Formula, Space group, System, Functional, Result, measured
MoAg, Cmmm, -1.6% biaxial strain in the (100) plane, DFT-PBE, D(E) averaged from about 0.2 eV below to about 0.2 eV above EF 0.704 states/eV per atom; mean Fermi velocity ⟨vF⟩ 5.615 10⁵ m/s; half-trace of the in-plane stress tensor (compression negative) -0.638 GPa, -
ordered AlP0.5As0.5, "R3m, #160", +3% biaxial (0001) strain at constant perpendicular cell length, PET-OMat-S (machine-learned potential), elastic strain energy 21.57 meV/atom; half-trace of the in-plane stress tensor (compression negative) 4.870 GPa, -
LaY3O6, "R3, #146", -1% isotropic strain within the (0001) plane, DFT-PBEsol, computed bandgap 4.26 eV, -
hcp Sn, P63/mmc, -, rev-vdW-DF2, average volume per atom 27.3 Å³/atom, Sn (I41/amd): volume = 27.05 Å³/atom (diffraction)